According to HSE06, ordered TiFeRhGa0.5Al0.5 (space group P-4m2) has a volume per atom of 12.9 Å³ per atom.

At the PBEsol level, La2NiLiGe4 (space group Amm2) shows a volume per atom of 19.3 Å³ per atom.

According to HSE06, ordered Hf1.5Zr1.5Ru2Ir (space group P4/mmm) has a volume per atom of 17.2 Å³ per atom.

At the HSE06 level, Ga4AlInN6 (space group R3) (+2% (11-20) biaxial strain) shows a volume per atom of 12.1 Å³ per atom.

According to PBEsol, Ni5Si (space group Pmmn) (no spin) has a volume per atom of 10.4 Å³ per atom.

At the PET-MAD-S 1.6 (machine-learned potential) level, In4Pb (space group P-3m1) shows a volume per atom of 27.3 Å³ per atom.

At the SG4 level, Y2Cu2In (space group P4/mbm) shows a volume per atom of 20.5 Å³ per atom.

At the LDA level, alpha-germanium monosulfide (remark: doubtful: it relaxed to a cell whose proportions differ from the given one's by over 8%) shows a volume per atom of 18.9 Å³ per atom. In experiments on GeS (Pnma), the volume is 20.48 Å³/atom (diffraction).

At the LDA level, Hf2MnNi3 (space group R-3m) (parallel spin alignment) shows a volume per atom of 13.1 Å³ per atom.

According to SOGGA, HgInAsS (space group R3m) has a volume per atom of 26.6 Å³ per atom.

At the PBEsol level, double perovskite Ca2CoWO6 (spin-paired calculation) shows a volume per atom of 10.9 Å³ per atom. Experiment gives Ca2CoWO6 (P21/c) a volume of 11.67 Å³/atom (diffraction).

At the r2SCAN level, TiTaNiSi5 (space group P4/mmm) shows a volume per atom of 13.5 Å³ per atom.

According to PBEsol, CoPt6Sn (space group P4/mmm) has a volume per atom of 15.1 Å³ per atom.

According to rev-vdW-DF2, AsCl5 (space group C2/m) (at 1.5 GPa) has a volume per atom of 24.2 Å³ per atom.

According to PET-OMat-S (machine-learned potential), ordered CuGa0.5Al0.5Se2 (space group C2) has a volume per atom of 22.4 Å³ per atom.

According to PET-OMAD-S+D3(BJ) (machine-learned potential), MgV2O2F8 (space group C2/m) (-1% (001) biaxial strain) has a volume per atom of 13.8 Å³ per atom.